Simulation summary

Q: What does DFT-r2SCAN give for hexagonal ditantalum nitride in P3̄1m, No. 162 (+2.4% uniaxial strain along [1-100])?
A: The near-Fermi-level density of states (DOS, window half-width ≈ 0.2 eV) is 0.341 states/eV per atom, the energy relative to the unstrained structure is 8.536 meV per atom and the stress along the uniaxial loading direction (positive for tension) is 8.749 GPa.

Q: What does HSE12s give for MnPt₃Ni₄ in P4/mmm, No. 123 (-0.5% biaxial strain in the (001) plane) (remark: not the ground state)?
A: The near-Fermi-level density of states (DOS, window half-width ≈ 0.2 eV) is 0.303 states/eV per atom, the spin polarization near the Fermi level is -35.01 % and the largest local spin magnetic moment μ_spin is 4.073 μ_B.

Task: estimate the DFT-r2SCAN result for Nb₂Co₃Cu in R3̄m, No. 166 (-1% biaxial strain in the (10-10) plane).
Answer: near-Fermi-level density of states (DOS, window half-width ≈ 0.2 eV) 1.202 states/eV per atom, energy relative to the unstrained structure 3.520 meV per atom and mean in-plane stress (negative in compression) -4.542 GPa

Task: estimate the TASK result for Zr₄RhCo₃ in P4/mmm, No. 123.
Answer: near-Fermi-level density of states (DOS, window half-width ≈ 0.2 eV) 0.959 states/eV per atom

Task: estimate the DFT-r2SCAN result for Ni3Ga in I4/mmm (+1.5% uniaxial strain along [110]) (remark: doubtful: the average over energy may be far from the value at the Fermi level itself, and can even change the other way).
Answer: near-Fermi-level density of states (DOS, window half-width ≈ 0.2 eV) 1.265 states/eV per atom

Q: What does DFT-PBEsol give for CaFeNiSi₂ in I4̄m2, No. 119 (-3% biaxial strain in the (001) plane, other dimensions held)?
A: The near-Fermi-level density of states (DOS, window half-width ≈ 0.2 eV) is 0.448 states/eV per atom, the energy relative to the unstrained structure is 27.43 meV per atom and the mean in-plane stress (negative in compression) is -10.57 GPa.

Task: estimate the DFT-r2SCAN result for Ta₈W in I4/mmm, No. 139 (+1.8% shear strain between [100] and [001]).
Answer: near-Fermi-level density of states (DOS, window half-width ≈ 0.2 eV) 1.138 states/eV per atom, energy relative to the unstrained structure 1.622 meV per atom and σ_shear 1.478 GPa

Q: What does vdW-DF2 give for Ag₃Sn₂Sb in P4/mmm, No. 123?
A: The near-Fermi-level density of states (DOS, window half-width ≈ 0.2 eV) is 0.390 states/eV per atom.

Task: estimate the optB88-vdW result for Zr₆Ge₂N in P3̄1m, No. 162 (+2% biaxial strain in the (11-20) plane).
Answer: near-Fermi-level density of states (DOS, window half-width ≈ 0.2 eV) 0.913 states/eV per atom

Task: estimate the DFT-PBEsol result for BaCrF6 in Fm-3m (on the lattice of SrCrF6).
Answer: near-Fermi-level density of states (DOS, window half-width ≈ 0.2 eV) 0.959 states/eV per atom, spin polarization near the Fermi level 100 % and largest local spin magnetic moment μ_spin 1.653 μ_B

Task: estimate the MS-B86bl result for MgCoIrSn in F4̄3m, No. 216 (on the lattice of MgRuIrSn).
Answer: near-Fermi-level density of states (DOS, window half-width ≈ 0.2 eV) 0.459 states/eV per atom, mean magnitude of the group velocity on the Fermi surface 5.740 10⁵ m/s, spin polarization near the Fermi level 0.89 % and largest local spin magnetic moment μ_spin 1.337 μ_B

Q: What does mBEEF give for L12 PdCu₃ (+2% uniaxial strain along [001])?
A: The near-Fermi-level density of states (DOS, window half-width ≈ 0.2 eV) is 0.370 states/eV per atom and the mean magnitude of the group velocity on the Fermi surface is 7.139 10⁵ m/s.

Q: What does DFT (LDA) give for ruthenium (+2.25% shear strain between [1-100] and [0001])?
A: The near-Fermi-level density of states (DOS, window half-width ≈ 0.2 eV) is 0.782 states/eV per atom, the mean magnitude of the group velocity on the Fermi surface is 6.685 10⁵ m/s, the energy relative to the unstrained structure is 4.496 meV per atom and the σ_shear is 4.871 GPa.

Task: estimate the optB88-vdW result for CuIn₅ in P4/mmm, No. 123 (remark: doubtful).
Answer: near-Fermi-level density of states (DOS, window half-width ≈ 0.2 eV) 0.428 states/eV per atom

Task: estimate the DFT-PBEsol result for Ba2Ag2TiSe4S in Cm (on the lattice of Ba2Ag2ZrSe4S).
Answer: near-Fermi-level density of states (DOS, window half-width ≈ 0.2 eV) 0.131 states/eV per atom

Q: What does r2SCAN-L give for FeGe2 in I4/mcm?
A: The near-Fermi-level density of states (DOS, window half-width ≈ 0.2 eV) is 0.412 states/eV per atom, the spin polarization near the Fermi level is -7.13 % and the largest local spin magnetic moment μ_spin is 1.388 μ_B.
In the lab, FeGe2 (I4/mcm) shows an ordered moment of 1.2 μB (tetragonal Al2Cu type, for Fe).

Q: What does DFT-HSE06 give for UCuGe in P-6m2?
A: The near-Fermi-level density of states (DOS, window half-width ≈ 0.2 eV) is 0.341 states/eV per atom, the spin polarization near the Fermi level is -25.71 % and the largest local spin magnetic moment μ_spin is 2.165 μ_B.

Task: estimate the mBEEF result for HfPd₆Sn in P4/mmm, No. 123 (on the lattice of HfRh6Sn).
Answer: near-Fermi-level density of states (DOS, window half-width ≈ 0.2 eV) 0.168 states/eV per atom

Q: What does rSCAN give for TiAl₂ in Pmmn, No. 59 (+1.5% biaxial strain in the (001) plane)?
A: The near-Fermi-level density of states (DOS, window half-width ≈ 0.2 eV) is 0.616 states/eV per atom.

Q: What does DFT-r2SCAN give for Y₂MnFe₃Ge₄ in C222, No. 21?
A: The near-Fermi-level density of states (DOS, window half-width ≈ 0.2 eV) is 0.552 states/eV per atom, the spin polarization near the Fermi level is -4.01 % and the largest local spin magnetic moment μ_spin is 3.150 μ_B.

Q: What does MGGAC give for TiSiGe in Amm2, No. 38?
A: The near-Fermi-level density of states (DOS, window half-width ≈ 0.2 eV) is 0.238 states/eV per atom.

Q: What does LDA (VWN) give for InGa2 in I4/mmm (+3% biaxial strain in the (001) plane)?
A: The near-Fermi-level density of states (DOS, window half-width ≈ 0.2 eV) is 0.427 states/eV per atom and the mean magnitude of the group velocity on the Fermi surface is 12.98 10⁵ m/s.

Q: What does DFT-HSE06 give for Pd₂Ge in P6₃/mmc, No. 194?
A: The near-Fermi-level density of states (DOS, window half-width ≈ 0.2 eV) is 0.355 states/eV per atom.

Q: What does DFT-HSE06 give for Au₂GaPb₂ in Cmc2₁, No. 36 (-0.75% uniaxial strain along [100])?
A: The near-Fermi-level density of states (DOS, window half-width ≈ 0.2 eV) is 0.248 states/eV per atom.